First-principles data

| crystal | symmetry | case | theory | remark | result | lab value |
|---|---|---|---|---|---|---|
| rhombohedral Na₃Mn₃Ge₂Te₈ | R3̄m | - | r²SCAN | the magnetic order is undecided | net spin moment 0.00 Bohr magnetons per atom | - |
| tetragonal Mg₄Mn₂SiO₈ | I4/mmm | - | a study of an altermagnet's splitting in HSE06 (with r2SCAN+U's k-mesh correction) | from a coarse k-mesh | average altermagnetic splitting ⟨ΔE⟩ from HSE06 0.121 eV | - |
| rhombohedral MgTiNb₂S₆ | R3̄ | - | r²SCAN | - | net spin moment 0.00 Bohr magnetons per atom | - |
| hexagonal LiCaP | P6₃/mmc | - | LAK | - | volume per atom 19.3 Å^3/atom | - |
| tetragonal Sr₅Ni₂Sn | I4/mcm | - | r²SCAN | - | ΔHf -0.21 eV per atom | - |
| NaScP2Se6 | R3 | - | r²SCAN | - | volume per atom 26.8 Å^3/atom | - |
| tetragonal Pr₂MgGe₂ | P4/mbm | - | GGA-PBE | - | volume per atom 25.2 Å^3/atom | volume = 24.42 Å³/atom (diffraction) |
| rhombohedral Ta₃As₂Te₂ | R3̄m | - | r2SCAN+rVV10 | - | density 10.57 g/cm³; E_compound − E_competing phases 34 meV per atom; E_coh per atom 5.69 eV per atom; electronic DOS g(EF) 0.40 per eV per atom | - |
| cubic LuN | Fm3̄m | - | HSE06 | - | calculated electronic band gap 0.81 eV | band gap = 1.6 eV (rock-salt) |
| rhombohedral TiNi₃ | R3̄m | - | r²SCAN | - | density 8.17 g/cm³; E_coh per atom 5.12 eV per atom; electronic DOS g(EF) 0.228 per eV per atom | - |
| tetragonal ZrSiTe | P4/nmm | - | r2SCAN+rVV10 | - | volume per atom 22.3 Å^3/atom | volume = 21.66 Å³/atom (295 K, diffraction) |
| CaEuSi2O6 | Fm-3m | - | r²SCAN | - | shear modulus of elasticity 158 GPa; modulus of elasticity in tension 380 GPa | - |
| orthorhombic SrLu₂O₄ | Cmcm | - | HSE06 | - | calculated Eg^dir 4.82 eV | - |
| monoclinic LiMnGa₂O₅ | C2/m | - | r2SCAN+U | - | ΔHf -2.16 eV per atom | - |
| rhombohedral ordered Na₀.₅Li₀.₅BO₂ | R3 | - | r2SCAN+rVV10 | - | shear modulus of elasticity 24 GPa; modulus of elasticity in tension 63 GPa | - |
| tetragonal GdMg₈Ru | P4/mmm | - | r²SCAN | the magnetic order is undecided | maximum atomic magnetic moment μ_max 7.12 Bohr magnetons; μ_0M_s 0.00 T; unsigned degree of spin polarisation at EF 0.0 %; energy advantage of parallel spin alignment over the best alternative arrangement -1 meV per magnetic atom | - |
| Co2CrCl7 | Cmcm | - | GGA-PBE | - | net spin moment 0.00 Bohr magnetons per atom | - |
| CaPt5 | P6/mmm | - | r2SCAN+rVV10 | - | net spin moment 0.00 Bohr magnetons per atom | - |
| Fe3Cr2Si3O12 | Ia-3d | - | r2SCAN+U | - | ΔHf -2.43 eV per atom | - |
| rhombohedral Ni₃Fe₃Se₅S₃ | R3m | - | r²SCAN | - | density 5.46 g/cm³; E_compound − E_competing phases 9 meV per atom; E_coh per atom 3.96 eV per atom; electronic DOS g(EF) 0.31 per eV per atom | - |
| Ba4FeO5 | Cmcm | - | PBE+U | - | maximum atomic magnetic moment μ_max 3.29 Bohr magnetons; μ_0M_s 0.00 T; energy advantage of parallel spin alignment over the best alternative arrangement -66 meV per magnetic atom | - |
| rhombohedral ordered CaTe₀.₅Se₀.₅ | R3̄m | - | r²SCAN | - | net spin moment 0.00 Bohr magnetons per atom | - |
| monoclinic Ca₄Ni₂CuC₅ | C2/m | - | r²SCAN | - | density 3.52 g/cm³; E_coh per atom 5.20 eV per atom; electronic DOS g(EF) 0.18 per eV per atom | - |
| LiRhBi3 | I23 | - | r2SCAN+D4 | - | density 10.09 g/cm³; E_compound − E_competing phases 148 meV per atom; electronic DOS g(EF) 0.40 per eV per atom | - |
| hexagonal Ta₂Pb₁₅S₃ | P6̄m2 | - | r2SCAN+rVV10 | - | volume per atom 27.0 Å^3/atom | - |
| double perovskite Ba₂YSbO₆ | - | start: r²SCAN | G0W0 from r2SCAN | - | minimum direct G0W0 band gap (r2SCAN starting point) 6.33 eV; ΔEg (direct minus fundamental, G0W0 from r²SCAN) 0.00 eV | - |
| cubic MnCuBe₄ | F4̄3m | - | GGA-PBE | - | net spin moment 0.00 Bohr magnetons per atom | - |
| MgCr2O7 | C2 | element: Li | r²SCAN | - | calculated Eg after Li filling 0.15 eV | - |
| CsRb3S2 | P-4m2 | - | r²SCAN | - | calculated Eg^dir 2.32 eV | - |
| Cs2CoAuF6 | I4/mmm | - | r2SCAN+U | the magnetic order is undecided | maximum atomic magnetic moment μ_max 2.51 Bohr magnetons; μ_0M_s 0.00 T; energy advantage of parallel spin alignment over the best alternative arrangement -0.4 meV per magnetic atom | - |
| trigonal Na₃AgFe₂O₆ | P3̄m1 | - | r2SCAN+U | - | calculated electronic band gap 0.71 eV | - |
| orthorhombic Li₅CuO₃ | Cmme | - | r²SCAN | - | volume per atom 8.8 Å^3/atom | - |